Within r2SCAN+rVV10, under hydrostatic pressure, ErSiO (R-3m) is found to have a hydrostatic bulk modulus of 122 GPa.

Within HSE06, on the structure from r2SCAN, AlCdSbTe (R3m) is found to have an optical dielectric constant ε∞ calculated with HSE06 of 8.69.

Ni3Sr2Ge5 (Ibam) was studied in DFT-r2SCAN, where its electrical resistivity due to phonon scattering at 300 K in the direction of highest conductivity, calculated with r²SCAN equals 36.49 micro-ohm cm.

Within r2SCAN+rVV10, InScTe3 (R3m) (remark: without LO-TO splitting) is found to have an ω_max(Γ) of 241 cm^-1.

FeSi-type SnRh was studied in DFT-r2SCAN, where its calculated band gap equals 0.00 eV.

When As2Te3 (C2/m) is measured, the volume is 28.47 Å³/atom (diffraction). beta-arsenic telluride was studied in r2SCAN+rVV10, where its average volume per atom equals 28.5 A^3/atom.

MnMgB2O5 (P-1) was studied in r2SCAN+U, where its ρ_calc equals 3.35 g/cc and its energy relative to the most stable decomposition products equals 0 meV atom⁻¹.

MgBa2H6 (P-3m1) was studied in DFT-r2SCAN, where its r2SCAN electronic dielectric constant equals 4.42.

Mg2SeS (R-3m) was studied in DFT-HSE06, where its calculated band gap equals 2.91 eV.

Within DFT-r2SCAN, NbBiBa2O6 (R-3) is found to have a ρ_calc of 7.08 g/cc, an energy relative to the most stable decomposition products of 22 meV atom⁻¹ and a cohesive energy per atom of 5.68 eV per atom.

Within DFT-r2SCAN, β′-RuNb is found to have a ρ_calc of 10.21 g/cc, an energy relative to the most stable decomposition products of 80 meV atom⁻¹, a cohesive energy per atom of 6.59 eV per atom and a density of states at the Fermi level of 1.12 per eV per atom.

Mo2LaO6 (P21) was studied in r2SCAN+U, where its calculated Kane energy parameter of the lowest vertical band-to-band transition equals 0.07 eV, its calculated energy of the absorption threshold above the fundamental gap equals 0.05 eV, its optical birefringence at 589 nm equals 0.323 and its index of refraction n for 589 nm light equals 2.05.